When a neutral nitrogen vacancy defect (site 3 of 3) in SrLa2P2N6 (P-1, no. 2) (cell size N_atoms = 33) is calculated with DFT-HSE06, the calculated widest gap near the Fermi level is 1.953 eV, the calculated gap between filled and empty levels is 0.626 eV, the net spin moment of the cell is 1 μB and the largest spin moment on one atom is 0.117 μB. When undoped Mg2SiO4 (forsterite, Pnma) is measured, the band gap is 8.4 eV (single crystal). We ran DFT (LDA) on a gold substitutional on silicon in Mg2SiO4 (Cmc21, no. 36) (1/10 substitution) and found that its calculated widest gap near the Fermi level is 2.417 eV and its calculated gap between filled and empty levels is 0.408 eV. We ran DFT-HSE06 on a platinum substitutional on silver (5-fold site) in Ag2HPO4 (P3112, no. 151) (1/6 substitution) and found that its calculated widest gap near the Fermi level is 1.253 eV, its calculated gap between filled and empty levels is 1.137 eV, its net spin moment of the cell is 1 μB and its largest spin moment on one atom is 0.353 μB. Experimentally, WO3 (P21/c) has a band gap of 2.8 eV (n-type). When monoclinic WO3 (P21/c, no. 14) is calculated with AM05, the calculated widest gap near the Fermi level is 1.436 eV and the calculated gap between filled and empty levels is 1.436 eV. In the lab, undoped Mg3V2O8 (Cmce) shows an optical gap of 3.85 eV (fundamental absorption boundary, optical absorption). We ran HISS on Au substituting for V in Mg3V2O8 (Cmce) (1 in 4) (remark: doubtful: the moment doesn't fit the electron count, so bands are partly filled on this k-mesh) and found that its calculated widest gap near the Fermi level is 1.723 eV, its calculated gap between filled and empty levels is 0.000 eV, its net spin moment of the cell is 1 μB and its largest spin moment on one atom is 0.407 μB. In experiments on Zn0.75Mg0.25S (alloy, P63mc), the band gap is 3.95 eV (film, 300 K, optical transmission). We ran DFT-HSE06 on In substituting for Mg in MgZn3S4 (Pmm2) (1 in 4) and found that its calculated widest gap near the Fermi level is 2.428 eV, its calculated gap between filled and empty levels is 0.274 eV, its net spin moment of the cell is 1 μB and its largest spin moment on one atom is 0.297 μB. When a copper substitutional on tantalum in wolframite InTaO4 (P2/c, no. 13) (1/4 substitution) is calculated with HSEsol, the calculated widest gap near the Fermi level is 3.554 eV and the calculated gap between filled and empty levels is 1.423 eV. Experiment gives undoped SrNb2V2O11 (Cm) a band gap of 2.01 eV (powder, UV-vis diffuse reflectance). When a tin substitutional on vanadium (site 1 of 2) in strontium niobium vanadium oxide (SrNb2V2O11) (Cm, no. 8) (1/4 substitution) is calculated with HISS, the calculated widest gap near the Fermi level is 3.399 eV, the calculated gap between filled and empty levels is 3.399 eV, the net spin moment of the cell is 1 μB and the largest spin moment on one atom is 0.863 μB.